When orthorhombic Ta$_2$O$_5$ (No. 59) (+0.75% biaxial strain in the (010) plane) is calculated with DFT (PBE), the conduction-band effective mass is 0.49 m_e.
We ran SCAN on cubic AgCu$_3$Br$_4$ (No. 215) and found that its calculated band gap is 0.73 eV.
When CuAu-I ordered In$_{0.5}$Ga$_{0.5}$As (+1.5% biaxial strain in the (001) plane) is calculated with SCAN, the strain energy E$_s$ is 3.323 meV/atom and the avg. in-plane stress (+ = tension) is 1.514 GPa.
When hexagonal ordered GaTe$_{0.5}$Se$_{0.5}$ (No. 187) (at 4 GPa) is calculated with MACE-MPA-0+D3(BJ) (machine-learned potential), the mean atomic volume is 24.7 Å³/atom.
We ran DFT (PBEsol) on orthorhombic ZnSiO$_3$ (No. 72) (-0.75% uniaxial strain along [100]) and found that its harmonic mean of the directional hole effective masses is 1.717 m_e, its strain energy E$_s$ is 0.122 meV/atom and its uniaxial stress (tension positive) is -0.314 GPa.
We ran DFT (PBE) on tetragonal Ga$_8$Ni$_4$Sc (No. 139) and found that its net magnetic moment μ is 0.00 Bohr magnetons per atom.
When monoclinic Cr$_2$Ti$_3$N$_5$ (No. 12) (-0.8% biaxial strain in the (010) plane) is calculated with DFT (PBE), the calculated band gap is 0.00 eV.
We ran SevenNet-0 (machine-learned potential) on Ba2CoReO6 (Fm-3m) and found that its Hill shear modulus is 31.27 GPa, its Young's modulus (Voigt–Reuss–Hill average) is 85.01 GPa, its VRH Poisson's ratio is 0.359, its isotropic aggregate V$_P$ is 4.378 km/s, its transverse sound velocity v$_t$ of the polycrystalline aggregate is 2.051 km/s and its Θ$_D$ (elastic) is 286.9 K.
We ran DFT (PBEsol) on rhombohedral Ga$_7$N$_2$P$_5$ (No. 160) (+0.5% biaxial strain in the (0001) plane) and found that its strain energy E$_s$ is 0.538 meV/atom and its avg. in-plane stress (+ = tension) is 1.011 GPa.
When orthorhombic ordered MgSn$_{0.5}$Si$_{0.5}$N$_2$ (No. 39) is calculated with DFT (PBEsol), the conduction-band effective mass is 0.24 m_e.
When tetragonal ZnCu$_2$Ni (No. 123) is calculated with CHGNet 0.3.0 (machine-learned potential), the mean atomic volume is 12.0 Å³/atom. Experiment gives it a volume of 12.01 Å³/atom (diffraction).
When Mg4PTe2Br (Pmm2) is calculated with DFT (PBE), the D$_{calc}$ is 3.056 g/cm^3, the average distance from each atom to its closest neighbor is 2.591 Å, the a is 4.473 Å, the b-axis length is 9.094 Å, the cell length c is 6.189 Å and the Mg-site bond distance averaged over the first neighbor shell is 2.600 Å.